cubic CrRh₃ (space group Pm3̄m), -1% biaxial strain parallel to (001)
functional: DFT (PBEsol)
net spin moment: 0.28 μB per atom

SrPdNiGa5 (space group Imm2)
functional: DFT (PBEsol)
E_f: -0.51 eV per atom

tetragonal Al₂BeN₄Si (space group I4̄2m)
functional: DFT (r2SCAN)
remark: doubtful
hole effective mass (harmonic mean over directions): 0.727 m_e

tetragonal Co₈Ir (space group I4/mmm), at p = 4 GPa
functional: PBEsol+DMFT
largest long-lived d-shell local moment in the paramagnetic state: 0.553 μB
highest instantaneous on-site magnetic moment of the d electrons: 1.571 μB
quasiparticle mass enhancement factor m*/m_b: 1.859

orthorhombic C₂Cl₄N₃P (space group Cmcm)
functional: HSE06+D3
remark: doubtful
electron effective mass m*: 4.68 m_e

monoclinic copper(II) sulphide (space group C2/m)
functional: hybrid DFT (HSE06)
DOS within ~0.2 eV of E_F: 0.254 states/eV per atom
average band velocity magnitude at E_F: 5.367 10⁵ m/s

rhombohedral lead(II) zirconate (space group R3̄)
functional: hybrid DFT (HSE06)
remark: doubtful: it relaxed to a cell whose proportions differ from the given one's by over 8%
calculated E_gap: 4.04 eV

cubic CaO₈SrY₄ (space group F4̄3m)
functional: hybrid DFT (HSE06)
a-axis lattice constant: 9.677 Å
ρ: 4.480 g/cc
average nearest-neighbor distance: 2.286 Å

D022 VPt3 (space group I4/mmm), +1.2% biaxial strain in the (001) plane
functional: DFT (PBEsol)
a-axis lattice constant: 3.885 Å
lattice parameter c: 7.701 Å
ρ: 18.17 g/cc
average nearest-neighbor distance: 2.735 Å
minimum first-shell distance around Pt: 2.735 Å
maximum first-shell bond length around platinum: 2.747 Å
measured: unstrained VPt3 (I4/mmm): a = 3.861, c = 7.824 Å (diffraction)

hexagonal Ga₃PdSn₂Zn₃ (space group P6̄2m)
functional: mBEEF
remark: doubtful
DOS within ~0.2 eV of E_F: 0.366 states/eV per atom

trigonal C₄HfSi₂Ti (space group P3m1)
functional: PET-OMat-S (machine-learned potential)
lowest Γ-point phonon frequency excluding acoustic modes (imaginary reported as negative): 63.07 cm⁻¹

rhombohedral RbRhS₂ (space group R3̄m)
functional: hybrid DFT (HSE06)
calculated lowest direct band-gap energy E_dir: 2.421 eV

triclinic C₂₄H₁₈N₆ (space group P1̄), at p = 1.5 GPa
functional: DFT (LDA)
remark: doubtful: the gap is so narrow that the bands may be crossed or inverted
calculated lowest direct band-gap energy E_dir: 0.182 eV

triclinic C₁₈H₁₄O₂S₂ (space group P1̄), at p = 1 GPa
functional: r2SCAN+D3(BJ)
remark: without LO-TO splitting
highest phonon wavenumber at q = 0 (without LO–TO splitting): 3213 cm⁻¹

trigonal MoNb₃Se₂Te₆ (space group P3m1), -0.5% axial strain in the [11̄00] direction
functional: r2SCAN+rVV10
DOS within ~0.4 eV of E_F: 0.642 states/eV per atom
E_strained − E_unstrained: 0.233 meV per atom
uniaxial stress (+ tensile, − compressive): -0.496 GPa

tetragonal AlFe₆Sn (space group P4/mmm)
functional: DFT (PBEsol)
DOS within ~0.2 eV of E_F: 0.824 states/eV per atom
spin polarisation of the electronic states near the Fermi level: -37.47 %
maximum site-projected spin moment: 2.552 μB
magnetocrystalline anisotropy energy (positive for an easy axis): -0.016 meV per atom
magneto-crystalline anisotropy energy (MAE) per volume (positive values favour an easy axis): -0.214 MJ/m³
m_L (most magnetic element): 0.054 μB

In2Tl2Al3P7 (space group R3m)
functional: SevenNet-0 (machine-learned potential)
bulk modulus B_0: 65 GPa

tetragonal Ga₄MoVZr (space group I4̄m2)
functional: DFT (PBEsol)
volume per atom: 15.4 Å³/atom

TiAgF6 (space group Fm-3m)
functional: DFT (PBEsol)
volume per atom: 16.6 Å³/atom
measured: TiAgF6 (P-1): volume = 14.10 Å³/atom (diffraction)

tetragonal Al₅Cu₂Ni₂Rh (space group P4mm), -1% biaxial strain parallel to (001)
functional: AM05
calculated E_gap: 0.00 eV

monoclinic CuInO₈W₂ (space group C2/c)
functional: DFT (PBEsol)
a-axis lattice constant: 9.546 Å
lattice parameter b: 11.62 Å
lattice parameter c: 4.967 Å
ρ: 8.127 g/cc
average nearest-neighbor distance: 1.891 Å
conventional unit-cell parameter β: 91.49 °
measured: a = 9.658, b = 11.65, c = 4.986 Å (X-ray diffraction, on the paper's own axes)

C14H18Br2At2N2 (space group P-1)
functional: hybrid DFT (HSE06)
calculated lowest direct band-gap energy E_dir: 3.539 eV

hexagonal RuS₂Sc₆ (space group P6̄2m)
functional: MACE-MPA-0 (machine-learned potential)
E_f: -0.88 eV per atom

cubic trichromium silicide (space group Pm3̄n), +2% biaxial strain parallel to (001)
functional: DFT (PBEsol)
DOS within ~0.2 eV of E_F: 0.716 states/eV per atom
E_strained − E_unstrained: 14.29 meV per atom
mean in-plane normal stress in the tension-positive convention: 10.55 GPa